CHGNet 0.3.0 (machine-learned potential) gives Ruddlesden-Popper Sr2TiO4 (space group I4/mmm, No. 139) a volume of 14.0 Å³/atom. In the lab, it shows a volume of 13.58 Å³/atom (diffraction). DFT (r2SCAN) gives anduoite (RuAs2) a volume of 16.9 Å³/atom. Experiment gives RuAs2 (Pnnm) a volume of 16.61 Å³/atom (diffraction). DFT-LDA predicts that LaGe3 (space group Pm-3m, No. 221) has a volume of 20.6 Å³/atom. DFT (r2SCAN) predicts that Nb3V2CN4 (space group Amm2) (+1.5% biaxial strain in the (010) plane) has a volume of 10.3 Å³/atom. DFT (PBE) predicts that Al3As2Sb (space group P3m1, No. 156) has a volume of 26.0 Å³/atom. DFT-LDA gives GeBi3SbSe7 (space group P3m1) a volume of 25.8 Å³/atom. MACE-MPA-0 (machine-learned potential) predicts that Zr3TiO8 (space group C222) (-0.75% biaxial strain in the (100) plane) has a volume of 14.1 Å³/atom. DFT (PBE) gives Co3Ir (space group Pmm2, No. 25) ((001) plane strained biaxially by +1%) a volume of 12.1 Å³/atom. DFT (r2SCAN) predicts that CaPt (space group P213, No. 198) has a volume of 21.8 Å³/atom. PET-OMAD-S (machine-learned potential) predicts that ZrTi6N7 (space group R-3m, No. 166) (under uniaxial strain of -0.75% in the [1-100] direction) has a volume of 9.6 Å³/atom. PBE+U gives GdNiAl4 (space group Cmcm) a volume of 17.5 Å³/atom. DFT (PBEsol) gives ordered CdS0.2Se0.8 (space group R3m, No. 160) a volume of 27.5 Å³/atom. DFT (PBE) predicts that hexagonal La2O2S ((10-10) plane strained biaxially by -1.2%) has a volume of 19.9 Å³/atom. When unstrained La2O2S (P-3m1) is measured, the volume is 19.70 Å³/atom (diffraction). GFN1-xTB (tight binding) gives rutile TiO2 (space group P42/mnm) (-1% uniaxial strain along [001]) a volume of 9.2 Å³/atom. In the lab, unstrained TiO2 (P42/mnm) shows a volume of 10.38 Å³/atom (diffraction). DFT (PBE) predicts that Pd7Ga3 (space group C2/m, No. 12) ((001) plane strained biaxially by -2%) has a volume of 14.9 Å³/atom. PBE+rVV10L predicts that Sr2TiRuO6 (space group I4/m) has a volume of 12.1 Å³/atom. SevenNet-l3i5 (machine-learned potential) predicts that Ca4FeTaO8 (space group Cmmm, No. 65) has a volume of 13.3 Å³/atom. DFT (PBE) predicts that antifluorite Li2Te has a volume of 23.1 Å³/atom. When it is measured, the volume is 22.93 Å³/atom (diffraction). DFT (PBE) predicts that B2 CoGa (space group Pm-3m) (-1.6% uniaxial strain along [111]) has a volume of 11.9 Å³/atom. Experiment gives unstrained CoGa (Pm-3m) a volume of 11.92 Å³/atom (diffraction). DFT (PBEsol) predicts that ordered Ta0.5Nb1.5VC3 (space group C2/m, No. 12) (under uniaxial strain of +0.8% in the [010] direction) has a volume of 10.3 Å³/atom. MACE-MPA-0 (machine-learned potential) gives Ca2TiRuO6 (space group I4/m, No. 87) a volume of 11.7 Å³/atom. rigid-ion Morse (force field) predicts that bunsenite (NiO) (remark: not the ground state) has a volume of 9.2 Å³/atom. Experimentally, it has a volume of 9.08 Å³/atom (diffraction). rigid-ion Morse (force field) gives α-quartz GeO2 (space group P3121) a volume of 16.6 Å³/atom. As measured, GeO2 (P3121) has a volume of 13.53 Å³/atom (diffraction). DFT (PBE) predicts that hexagonal close-packed Tl (at a pressure of 1.5 GPa) has a volume of 29.6 Å³/atom. Experiment gives Tl (P63/mmc) at ambient pressure a volume of 28.04 Å³/atom (5 K, diffraction).